Within DFT (r2SCAN), Zr3TiN4 in I4/mmm is found to have an a of 4.521 Å, a lattice parameter c of 9.006 Å, a D_calc of 6.812 g cm⁻³, an average nearest-neighbor distance ⟨dNN⟩ of 2.237 Å and a smallest interatomic separation of 2.210 Å.
Within DFT (PBEsol), Sc8Mg3ZnGa4 in Pm-3m, #221 is found to have an electronic density of states near the Fermi level (within about 0.4 eV) of 0.680 states/eV per atom and a mixing enthalpy with respect to Fm-3m Sc2ZnGa and Fm-3m Sc2MgGa of -1.355 meV atom⁻¹.
Within DFT (r2SCAN), a (101)-oriented surface of Ca5Ag4Zn in P4/mmm, #123 (d_slab = 10.7 Å) is found to have a vacuum work function of 3.20 eV.
The (110) surface of Ag2CuAl4 in Imm2 (11.3 Å film) was studied in DFT (PBEsol), where its electronic density of states near the Fermi level (within about 0.2 eV) equals 0.300 states/eV per atom.
Within r2SCAN+D3(BJ), Hf2Te3SCl4 in Cm, #8 is found to have an optical reflectance for 589 nm light of 26.62 %, a n(589 nm) of 3.031, an extinction coefficient at 589 nm of 0.522, a n(193 nm) of 1.893 and an extinction coefficient at 193 nm of 1.112.
Nb_Al^{0} in Ti3Nb2Al2C3 in R-3m, #166 (periodic cell with 40 atoms) was studied in DFT (r2SCAN), where its mean outward displacement of first-shell atoms from the defect site equals 0.014 Å and its maximum change in position of a host atom equals 0.057 Å.
Within optB88-vdW, Cu_Al^{0} in CrCuAl2 in P4/mmm, #123 (periodic cell with 32 atoms) is found to have an electronic density of states near the Fermi level (within about 0.4 eV) of 0.574 states/eV per atom, a spin polarisation near the Fermi level of -3.37 %, a total spin magnetic moment of the cell of 12.71 μ_B and a highest spin moment of any atom of 1.684 μ_B.
Within DFT (PBEsol), a (100)-oriented surface of CuHg2BS4 in I-4, #82 (d_slab = 5.4 Å) is found to have a calculated E_gap of 1.81 eV.
Na_Ba (6-fold site) in Ba2TiO4 in P21/c, #14 (1/8 substitution) was studied in DFT (r2SCAN), where its total spin magnetic moment of the cell equals 1 μ_B and its highest spin moment of any atom equals 0.553 μ_B.
Ge_Ga (6-fold site) in Y3Cu2Ga9 in C2/m, #12 (1/18 substitution) was studied in hybrid DFT (HSE06) (remark: doubtful: it includes the strain energy of another functional's geometry), where its energy of substitution equals 0.39 eV.
Within PBEsol+SOC, a (110)-oriented surface of Fe2PtAu in P4/mmm, #123 (d_slab = 3.8 Å) is found to have a vacuum work function of 4.93 eV.
A sheet of HfZr2S6 in P-31m (3 layers) was studied in HSE06+D3, where its calculated minimum direct energy gap equals 2.436 eV.
Within hybrid DFT (HSE06), Ti3PtSi4 in Pm, #6 is found to have an electronic density of states near the Fermi level (within about 0.4 eV) of 0.418 states/eV per atom.
Within r2SCAN+SOC, P substituting for S (next to 1 Nb and 2 Ta) in TaNb2WS8 in Pmm2 (1 in 16) (remark: doubtful: it includes the strain energy of another functional's geometry) is found to have an energy of substitution of 2.16 eV.
A (11-20)-oriented surface of LuLaO2 in R-3m, #166 (d_slab = 5.1 Å) was studied in DFT (PBEsol), where its surface energy σ equals 1.59 J/m2.
Tl2SnF2Br2Cl2 in C2/m, #12 was studied in DFT (LDA), where its electron band mass equals 0.75 m₀.
A (010)-oriented surface of CsPdBr3 in C2/m, #12 (d_slab = 16.1 Å) was studied in HSE12+SOC (remark: doubtful: it includes the strain energy of another functional's geometry), where its surface energy σ equals 0.04 J/m2.
A (11-20)-oriented surface of Mg2STe in R3m, #160 (d_slab = 10.6 Å) was studied in DFT (r2SCAN), where its ionization potential equals 5.79 eV.
Within MACE-MPA-0 (machine-learned potential), a (010)-oriented surface of InSbTe4 in C2/m, #12 (d_slab = 4.3 Å) is found to have a surface energy σ of 0.10 J/m2.
Si_P (next to 2 Nb and 4 Ta) in TaNbAsP in P1, #1 (1/12 substitution) was studied in r2SCAN+D3(BJ), where its calculated HOMO-LUMO energy gap ΔEHL equals 0.000 eV.
Within DFT (PBEsol), Cu substituting for Cr in InCrBF6 in P1 (1 in 4) is found to have a total spin magnetic moment of the cell of 11 μ_B and a highest spin moment of any atom of 3.038 μ_B.
Within PET-OMAD-S (machine-learned potential), YGeS in P4/nmm, #129 is found to have a formation energy per atom of -1.46 eV/atom.
U3O8 in Cmcm was studied in DFT (PBEsol), where its a equals 6.977 Å, its lattice parameter b equals 11.46 Å and its lattice parameter c equals 8.258 Å. As measured, U3O8 (Cmcm) has a = 7.069, b = 11.445, c = 8.303 Å (diffraction, on the paper's own axes).
Within DFT (PBEsol), Si4CGe3 in P-4m2, #115 is found to have an electronic density of states near the Fermi level (within about 0.4 eV) of 0.117 states/eV per atom.
Ga_In in MgInAlTe4 in I-4, #82 (1/5 substitution) was studied in RS-DDH, where its calculated maximum bandgap in the neighbourhood of the Fermi energy equals 2.184 eV and its calculated HOMO-LUMO energy gap ΔEHL equals 2.184 eV.
Pt3Ag2 in P-3m1, #164 was studied in DFT (PBEsol), where its electronic density of states near the Fermi level (within about 0.4 eV) equals 0.833 states/eV per atom.
Within AM05, a (110)-oriented surface of HfTa3Si2 in Fmm2, #42 (d_slab = 6.6 Å) (remark: doubtful: it includes the strain energy of another functional's geometry) is found to have a surface energy σ of 2.80 J/m2.
V_Y^{0} in Sr2YAgSe4 in P2/m, #10 (periodic cell with 32 atoms) was studied in DD-RSH-CAM (remark: doubtful: the moment doesn't fit the electron count, so bands are partly filled on this k-mesh), where its calculated maximum bandgap in the neighbourhood of the Fermi energy equals 1.600 eV, its calculated HOMO-LUMO energy gap ΔEHL equals 0.000 eV, its total spin magnetic moment of the cell equals 1.5 μ_B and its highest spin moment of any atom equals 0.217 μ_B.
Within DFT (PBEsol), Na_Sr (site 2 of 3) in Sr3Mn2FeO9 in P3m1, #156 (1/9 substitution) is found to have an electronic density of states near the Fermi level (within about 0.4 eV) of 0.304 states/eV per atom, a spin polarisation near the Fermi level of 22.40 %, a total spin magnetic moment of the cell of 11 μ_B and a highest spin moment of any atom of 2.538 μ_B.
A neutral H interstitial in FeIr7 in Fm-3m (32-atom cell) was studied in DFT (PBEsol), where its electronic density of states near the Fermi level (within about 0.4 eV) equals 0.929 states/eV per atom, its total spin magnetic moment of the cell equals 0.014 μ_B and its highest spin moment of any atom equals 2.635 μ_B.
Within SG4, delta-MoN in P63mc, #186 is found to have an electronic density of states near the Fermi level (within about 0.4 eV) of 0.405 states/eV per atom.
SiO2 in P212121, #19 was studied in HSEsol, where its calculated maximum bandgap in the neighbourhood of the Fermi energy equals 7.442 eV and its calculated HOMO-LUMO energy gap ΔEHL equals 7.442 eV. Experimentally, SiO2 (phase not stated) has a band gap of 9.0 eV (indirect).